When Zn2ScSbS5O in P1 is calculated with PBEsol, the direction-averaged hole mass mh (harmonic mean) is 1.021 m₀, the polycrystalline shear modulus in the Voigt-Reuss-Hill approximation is 31.20 GPa, the Hill Young's modulus EH is 83.14 GPa, the highest Gamma-point phonon wavenumber of the calculated cell is 549.5 1/cm, the ΔH_mix relative to ScZn2SbO6 (R3) and ScZn2SbS6 (R3) is 13.93 meV atom⁻¹ and the polycrystalline Poisson's ratio ν (Hill average) is 0.332. When PdTi5 in Cmmm (+2% uniaxial strain along [100]) is calculated with r2SCAN, the atomic volume is 16.5 A^3/atom. We ran r2SCAN+D3(BJ) on 1T-NbTe2 (+2.25% uniaxial strain along [11-20]) and found that its atomic volume is 27.2 A^3/atom. Experiment gives unstrained NbTe2 (C2/m) a volume of 26.20 Å³/atom (diffraction). When Rb6Cl2I3Br in C2 is calculated with PBEsol, the bulk modulus B is 13 GPa. We ran r2SCAN on Sc2SeP in R-3m (remark: without LO-TO splitting) and found that its highest phonon wavenumber at q = 0 (without LO–TO splitting) is 345 1/cm. We ran CHGNet 0.3.0 (machine-learned potential) on Pd2La2O5 in P4_2/m (+4.5% shear strain between [001] and [110]) and found that its elastic strain energy is 1.255 meV atom⁻¹ and its shearing stress (τ) is 0.688 GPa. We ran r2SCAN on Y4AsP2Se in P2/m (+0.75% biaxial strain in the (001) plane) and found that its atomic volume is 23.8 A^3/atom. When Ti5NbN6 in P-3m1 is calculated with HSE06, the atomic volume is 9.5 A^3/atom. We ran PBEsol on AlCoZnZr in F-43m and found that its E_form is -0.41 eV/atom. We ran PBEsol on PbCd2Se2S2 in Fmm2 (remark: doubtful: the gap is so narrow that the bands may be inverted) and found that its direction-averaged hole mass mh (harmonic mean) is 0.093 m₀. When Cd3HgS2Se2 in Pmm2 is calculated with BLYP (remark: doubtful: the gap is so narrow that the bands may be crossed or inverted), the theoretical bandgap is 0.09 eV. We ran AM05 on Ga2InSb3 in Imm2 and found that its lowest optical phonon frequency at Γ (imaginary shown as negative) is 47.10 1/cm. We ran r2SCAN on PdSrH4 in Immm (+4.5% shear strain between [001] and [100]) and found that its elastic strain energy is 0.775 meV atom⁻¹ and its shearing stress (τ) is 0.449 GPa. We ran SevenNet-l3i5 (machine-learned potential) on Ca3Te2Se in Immm and found that its lowest optical phonon frequency at Γ (imaginary shown as negative) is 67.39 1/cm. We ran r2SCAN on zinc-blende BP (+2% uniaxial strain along [110], other dimensions held) and found that its total (electronic + ionic) dielectric constant is 8.8. When unstrained BP (cubic, F-43m) is measured, the static permittivity is 11 (298 K). We ran PBEsol on CdSnS2 in C2/m (-2.4% biaxial strain in the (001) plane) and found that its elastic strain energy is 9.344 meV atom⁻¹ and its average in-plane normal stress (+ tensile, − compressive) is -2.921 GPa. We ran PBEsol on Hf2V2CN3 in Pmm2 and found that its average DOS within approximately ±0.2 eV of the Fermi level is 0.550 states/eV per atom and its spin polarization near EF is 2.86 %. We ran r2SCAN+SOC on TeO2 in C2 (+3% biaxial strain in the (100) plane) and found that its theoretical minimum direct band gap is 3.427 eV. Measurements on unstrained TeO2 (alpha-TeO2 (paratellurite), P41212) find a smallest direct gap of 3.79 eV (powder, diffuse reflectance spectroscopy). We ran PET-MAD-S 1.6 (machine-learned potential) on Rb2NaZnF6 in Fm-3m and found that its lowest optical phonon frequency at Γ (imaginary shown as negative) is 90.34 1/cm. When ZnHgMg2Te4 in Pmm2 (+1.6% biaxial strain in the (100) plane) is calculated with r2SCAN, the lattice parameter along the a axis is 4.469 angstrom, the cell parameter along the b axis is 9.216 angstrom, the lattice parameter c is 6.497 angstrom, the volumetric mass density is 5.119 g/cm³, the mean nearest-neighbour distance is 2.752 angstrom and the shortest Mg–X distance (X in the first shell) is 2.802 angstrom. We ran MACE-MPA-0 (machine-learned potential) on Ni3La2Ge in P-6m2 and found that its atomic volume is 20.4 A^3/atom. When AuLi2H5 in I4mm is calculated with PBEsol+D3, the atomic volume is 8.7 A^3/atom. We ran LDA (VWN) on cubic FeLaO3 in Pm-3m and found that its average DOS within approximately ±0.2 eV of the Fermi level is 0.516 states/eV per atom, its spin polarization near EF is -58.53 % and its largest single-site spin moment (m_max) is 2.491 μB. In experiments on FeLaO3 (Pnma), the ordered moment is 4 μB (for Fe, 290 K, neutron powder diffraction). When CdBaOSe in P6_3mc is calculated with PET-OMAD-S+D3(BJ) (machine-learned potential), the polycrystalline shear modulus in the Voigt-Reuss-Hill approximation is 21.89 GPa, the Hill Young's modulus EH is 57.90 GPa, the second-order elastic constant C11 is 93.87 GPa, the second-order elastic constant C12 is 54.50 GPa, the second-order elastic constant C13 is 36.40 GPa and the second-order elastic constant C33 is 64.57 GPa. We ran PBEsol on LiNaMoSe4 in I-4 and found that its E_form is -0.54 eV/atom. We ran PET-OMat-S (machine-learned potential) on Cu4SiGeTe6 in Cm (remark: without LO-TO splitting) and found that its highest phonon wavenumber at q = 0 (without LO–TO splitting) is 328 1/cm. When GaIn2BSb2P2 in Pmm2 is calculated with PBEsol, the average DOS within approximately ±0.4 eV of the Fermi level is 0.160 states/eV per atom, the highest Gamma-point phonon wavenumber of the calculated cell is 534.5 1/cm and the ΔH_mix relative to In2GaBSb4 (Pmm2) and In2GaBP4 (Pmm2) is 73.54 meV atom⁻¹. We ran r2SCAN on CaAuAs in P-6m2 (+4.5% uniaxial strain along [1-100], other dimensions held) and found that its mean nearest-neighbour distance is 2.795 angstrom, its shortest Au–X distance (X in the first shell) is 2.566 angstrom and its maximum first-shell bond length around gold is 2.582 angstrom. We ran vdW-DF-C09 on CaInLaGa in F-43m and found that its E_form is -0.53 eV/atom. When LiSbO2 in C2/c is calculated with vdW-DF2, the theoretical bandgap is 2.30 eV. We ran EAM (force field) on CoCu in Pm-3m and found that its second-order elastic constant C11 is 116.6 GPa, its second-order elastic constant C12 is 131.8 GPa and its second-order elastic constant C44 is 102.7 GPa. When Pd2Co2Sr3BaN2 in Fmmm is calculated with PET-MAD-S 1.6 (machine-learned potential), the lowest optical phonon frequency at Γ (imaginary shown as negative) is -44.60 1/cm.